Calculated properties

When the (100) surface of Hf3Ge2 (space group P4/mbm) (3.6 Å film) is calculated with PBE (remark: doubtful: it includes the strain energy of another functional's geometry), the surface energy is 2.20 J/m2. We ran PBEsol on the (11-20) facet of Sn3SSeTe (space group P3m1, trigonal) (4.2 Å thick film) and found that its surface energy is 0.23 J/m2. We ran r2SCAN on the (100) facet of HfTiGeSi3 (space group C2, monoclinic) (8.6 Å thick film) and found that its density of states within about 0.2 eV of the Fermi level is 0.443 states/eV per atom. When the (11-20) facet of BeSnAs2 (space group R3m, rhombohedral) (5.9 Å thick film) is calculated with LDA, the work function is 5.43 eV. When an atomically thin sheet of Bi3SbSe6 is calculated with PBEsol, the electron affinity is 5.10 eV. When PdPt3GeSi3 (space group Pm, monoclinic) is calculated with RPBE (remark: doubtful: it includes the strain energy of another functional's geometry), the formation energy is -0.53 eV/atom. When HfZrSe4 (space group R-3m) is calculated with MACE-MPA-0 (machine-learned potential), the volume is 22.0 Å³/atom. When Mo-site In in a sheet of MoS2 (1 out of 12) is calculated with HSE06 (remark: doubtful: the step to a band edge, which was taken from another method's bands, may not hold here), the ionization potential is 6.16 eV. We ran PBE on a neutral In vacancy (next to 4 P) in In3P2As (space group I-4m2) (30-atom cell) and found that its net spin moment of the cell is 1.073 μB and its largest spin moment on one atom is 0.074 μB. We ran r²SCAN+D3(BJ)-ATM on NaY2CuS4 (space group Cmcm, orthorhombic) and found that its volume is 21.3 Å³/atom. We ran PET-MAD-S 1.6 (machine-learned potential) on a neutral Ge vacancy (site 1 of 2) in SnGeSi3 (space group R3m) (30-atom cell, from the pure elements) and found that its formation energy is 3.87 eV. When rhombohedral CrCl3 (space group R-3, rhombohedral) is calculated with LDA, the volume is 20.0 Å³/atom. Measurements on CrCl3 (P3212) find a volume of 22.60 Å³/atom (diffraction).